DFT results

Within r²SCAN, hcp tantalum in P63/mmc, No. 194 is found to have a density of states within about 0.4 eV of the Fermi level of 1.266 states/eV per atom.
L12 Pt3Ag was studied in vdW-DF-cx, where its density of states within about 0.4 eV of the Fermi level equals 0.887 states/eV per atom.
Within LDA, Nb2Cd3Ir3 in R-3m (1 + 1 superlattice) is found to have a density of states within about 0.4 eV of the Fermi level of 0.752 states/eV per atom.
HfScGa4 in Pmmm, No. 47 ((1+1) SL) was studied in TM, where its density of states within about 0.4 eV of the Fermi level equals 0.312 states/eV per atom.
TmAl3 in Pm-3m, No. 221 was studied in PBEsol+SOC, where its density of states within about 0.4 eV of the Fermi level equals 1.778 states/eV per atom, its largest spin moment on one atom equals 1.156 μB and its largest orbital moment on one atom, in size equals 2.034 μB.
PdRu in P-3m1, No. 164 ((2+2) SL) was studied in r²SCAN, where its density of states within about 0.4 eV of the Fermi level equals 1.091 states/eV per atom.
NbWFe2Co8 in P-4m2, No. 115 ((1+1) SL) was studied in mBEEF, where its density of states within about 0.4 eV of the Fermi level equals 0.989 states/eV per atom, its spin polarisation near the Fermi level equals -47.01 % and its largest spin moment on one atom equals 2.827 μB.
Nb2B3 in Cmcm, No. 63 was studied in GGA-PBEsol, where its density of states within about 0.4 eV of the Fermi level equals 0.279 states/eV per atom.
Within r²SCAN, TaFe4Zn in F-43m, No. 216 is found to have a density of states within about 0.4 eV of the Fermi level of 0.637 states/eV per atom, a spin polarisation near the Fermi level of -9.50 % and a largest spin moment on one atom of 2.221 μB.
V2Fe in I4/mmm was studied in v2-sregTM, where its density of states within about 0.4 eV of the Fermi level equals 0.933 states/eV per atom, its spin polarisation near the Fermi level equals 29.26 % and its largest spin moment on one atom equals 0.785 μB.
Sc6SiGeS4 in Pmmm (1 + 1 superlattice) was studied in LDA, where its density of states within about 0.4 eV of the Fermi level equals 0.340 states/eV per atom.
Within r²SCAN, VIr2 in C2/m, No. 12 is found to have a density of states within about 0.4 eV of the Fermi level of 0.878 states/eV per atom.
A15 V3Sn was studied in HLE17, where its density of states within about 0.4 eV of the Fermi level equals 1.457 states/eV per atom.
GdScCu4 in Pmma, No. 51 ((1+1) SL) was studied in HSE, where its density of states within about 0.4 eV of the Fermi level equals 0.550 states/eV per atom, its spin polarisation near the Fermi level equals 5.40 % and its largest spin moment on one atom equals 7.183 μB.
Within mBEEF, Ag4InGa in C2/m, No. 12 ((2+2) SL) (remark: doubtful: the k-mesh, or the interpolation on it, may be too coarse) is found to have a density of states within about 0.4 eV of the Fermi level of 0.280 states/eV per atom.
Zr2Cu2SnSiP2 in P-4m2, No. 115 was studied in optB88-vdW, where its density of states within about 0.4 eV of the Fermi level equals 0.201 states/eV per atom.
Hf2Zr3Rh in R-3m, No. 166 was studied in GGA-PBEsol, where its density of states within about 0.4 eV of the Fermi level equals 1.105 states/eV per atom.
Within LDA, PtAg3 in Pm-3m is found to have a density of states within about 0.4 eV of the Fermi level of 0.330 states/eV per atom.
Within GGA-PBEsol, Sc3Pt2 in P-3m1, No. 164 is found to have a density of states within about 0.4 eV of the Fermi level of 0.591 states/eV per atom, a shear modulus (Hill average) of 47.69 GPa, a Young's modulus (Hill average) of 126.1 GPa, an elastic constant C11 of 175.5 GPa, an elastic constant C12 of 85.83 GPa and an elastic constant C13 of 90.18 GPa.
manganese diboride in P6/mmm, No. 191 was studied in LDA (remark: not the ground state), where its density of states within about 0.4 eV of the Fermi level equals 0.383 states/eV per atom, its spin polarisation near the Fermi level equals -5.30 %, its largest spin moment on one atom equals 1.574 μB, its magnetocrystalline anisotropy (positive for an easy axis) equals -0.110 meV/atom, its magnetocrystalline anisotropy per volume (positive for an easy axis) equals -2.478 MJ/m³ and its orbital moment of the most magnetic element equals -0.001 μB. Experimentally, it has an ordered moment of 2.6 μB (powder, for Mn, neutron diffraction).
Within HSE, TaNb2In in P2/m, No. 10 ((1+1) SL) is found to have a density of states within about 0.4 eV of the Fermi level of 0.517 states/eV per atom.
half-Heusler YbPdSb was studied in optB88-vdW, where its density of states within about 0.4 eV of the Fermi level equals 0.732 states/eV per atom.
PtNi4 in I4/m, No. 87 was studied in MS-B86bl, where its density of states within about 0.4 eV of the Fermi level equals 1.125 states/eV per atom, its spin polarisation near the Fermi level equals -66.13 % and its largest spin moment on one atom equals 0.772 μB.
Within LDA, inverse Heusler Fe2CoSi in F-43m, No. 216 is found to have a density of states within about 0.4 eV of the Fermi level of 0.742 states/eV per atom, a spin polarisation near the Fermi level of -10.47 % and a largest spin moment on one atom of 2.526 μB.
Within vdW-DF, YSi3 in Cmcm, No. 63 is found to have a density of states within about 0.4 eV of the Fermi level of 0.341 states/eV per atom.
Within AM05, V2Ru4ZnSi in P4/mmm, No. 123 ((1+1) SL) is found to have a density of states within about 0.4 eV of the Fermi level of 0.338 states/eV per atom.
Within N12, CaCoAuSiGe in Imm2 (1 + 1 superlattice) is found to have a density of states within about 0.4 eV of the Fermi level of 0.603 states/eV per atom, a spin polarisation near the Fermi level of -15.16 % and a largest spin moment on one atom of 0.881 μB.
InSnBi in P3m1, No. 156 was studied in LDA, where its density of states within about 0.4 eV of the Fermi level equals 0.507 states/eV per atom.
Within r2SCAN+rVV10, Mo2CoCu in Pmm2 is found to have a density of states within about 0.4 eV of the Fermi level of 0.732 states/eV per atom.
FeCoRuGe in F-43m, No. 216 ((1+1) SL) was studied in LDA, where its density of states within about 0.4 eV of the Fermi level equals 0.796 states/eV per atom, its spin polarisation near the Fermi level equals -45.50 % and its largest spin moment on one atom equals 2.980 μB.
TaNbMo8 in P4/m, No. 83 ((1+1) SL) was studied in GGA-PBEsol, where its density of states within about 0.4 eV of the Fermi level equals 0.534 states/eV per atom.
Ti4CO2N in P4/mmm (2 + 2 superlattice) was studied in LAK, where its density of states within about 0.4 eV of the Fermi level equals 0.498 states/eV per atom.